Computed values

MoTiTe4 (P-6m2) | rev-vdW-DF2 | crystallographic density Dx: 6.937 g/cm^3 | avg. NN distance rNN: 2.756 Å | a-axis lattice constant: 3.623 Å | c lattice constant: 13.77 Å | average Ti-site bond length (6 nearest neighbors): 2.766 Å
KBiHf2O6 (Amm2) | MACE-MPA-0+D3(BJ) (machine-learned potential) | formation energy per atom: -2.93 eV atom⁻¹
Ni2MnGa (I4/mmm), +3% uniaxial strain along [100], other dimensions held | PBEsol | calculated VBM–CBM gap: 0.00 eV; vs measured: unstrained Ni2MnGa (phase not stated): band gap 0 eV (metallic, no gap)
CoAuTl2Al2 (R-3m) | PW91 | N(E) within ~0.2 eV of EF: 0.564 states/eV per atom
SnS2, atomically thin sheet | PBE+SOC | IP: 6.04 eV
GeSb2S2Te2 (R3m) | rev-vdW-DF2 | atomic volume: 27.0 Å³ per atom
YbH2 (Pnma) | PBEsol | static dielectric constant κ: 9.2
HfPbGeSiO8 (P-1) | PBE | calculated minimum vertical band gap: 1.294 eV
rock-salt GaN (Fm-3m) | LDA | atomic volume: 9.3 Å³ per atom; vs measured: GaN (P63mc): volume 11.52 Å³/atom (diffraction)
SrMnCO2 (Pmmm), +2% uniaxial strain along [100] | PBEsol | atomic volume: 11.4 Å³ per atom
LiNbCl6 (R-3), -2.4% uniaxial strain along [0001] | GW (G0W0@PBE) | calculated VBM–CBM gap: 3.70 eV
ZrTi6N7 (R-3m), +1.5% uniaxial strain along [1-100] | PBE | N(E) within ~0.4 eV of EF: 0.423 states/eV per atom | strain energy per atom: 2.654 meV atom⁻¹ | uniaxial tensile stress (negative in compression): 5.867 GPa